Crystal & Space group & System & experiment & Theory & Calculated Eg [eV] \\
\hline
L12 MgAg3 & Pm-3m & +1% biaxial strain in the (001) plane & - & LDA & 0.00 \\
Cd2SnSiN4 & Pc & same cell size and shape as Zn2SnSiN4 & - & PBE & 1.16 \\
K2TaNbO6 & R3m & - & KTa0.5Nb0.5O3 (alloy): band gap 3.6 eV & PBEsol & 1.88 \\
ScCu2GaO4 & P-3m1 & same cell size and shape as ScCu2InO4 & - & r²SCAN & 0.80 \\
CdZn2S3 & P3m1 & same cell size and shape as MgZn2S3 & - & HSE06@PBE & 2.69 \\
ZnTe & - & - & band gap 2.26 eV (cubic, 300 K) & GW (G₀W₀@PBE) & 1.96 \\
NbPtSi2 & Pmmm & - & - & PBE+SOC & 0.00 \\
hawleyite (CdS) & - & - & band gap 2.4 eV (zincblende, 300 K, direct) & GW (G₀W₀@PBE) & 1.94 \\
Mg4PBr5 & P-62m & - & - & PBE & 1.88 \\
InGa7Te3Se5 & P3m1 & shear strain of +3.38% between the [11-20] and [0001] directions & - & PBE0@PBE & 1.43 \\
Pb2ZrTiO6 & R3m & - & - & PBE0 & 4.84 \\
MgFeO2 & R-3m & uniaxial strain ε = +3% along [1-100] & - & optB86b-vdW & 0.00 \\
WTi3Si3Ge & Pm & (001) biaxial strain, ε = -1.2% & - & PBE & 0.00 \\
AlBNAs & P-6m2 & same cell size and shape as AlBNP & - & PBE0 & 1.51 \\
Nb2AsP & Pc & at 6 GPa & - & PBEsol & 0.00 \\
1T-SnS2 & - & - & band gap 2.2 eV (2H, indirect) & HSE06 & 2.08 \\
In2Ga5As2Sb5 & Cm & (100) biaxial strain, ε = +1% & - & PBEsol & 0.00 \\
Na3NbO8 & I-42m & (001) biaxial strain, ε = +1% & - & HSE06@PBE & 5.10 \\
Ga2AlN3 & Cm & - & Ga2AlN3 (alloy, P63mc): band gap 4.09 eV (film, photoluminescence peak) & PBEsol & 2.54 \\
WTaTe4 & - & free-standing 2D crystal, isotropic in-plane strain of -0.75% & - & RPBE & 0.00 \\
Ti3Zr2N5 & R-3m & - & - & LDA & 0.00 \\
GaAlBP3 & C2221 & - & - & PBE0@PBE & 2.52 \\
GdNi2Si3 & P6/mmm & - & - & PBE & 0.00 \\
In4Te2SeS & - & free-standing 2D crystal, uniaxial ε = +0.75% along the shortest lattice translation & - & HSE06@PBE & 1.56 \\
Y4AlGaN6 & Cm & on the lattice of In4AlGaN6 & - & HSE03 & 2.73 \\
Si7Ge & Cm & - & - & vdW-DF2 & 0.68 \\
Fe5Co4Pd & P4/m & - & - & LDA & 0.00 \\
Zr2SnSiO8 & Pmmm & same cell size and shape as Ge2SnSiO8 & - & PBE & 1.98 \\
Sc3InN4 & Cmmm & -1.2% biaxial strain in the (001) plane & - & LDA & 0.56 \\
Hf3Zr2C4N & Cm & (100) biaxial strain, ε = -1% & - & LAK & 0.00 \\
RbNaLi2O2 & Pmn21 & - & - & PBE0@PBE & 3.83 \\
HfSi3O8 & P-4m2 & - & - & PBEsol & 4.78 \\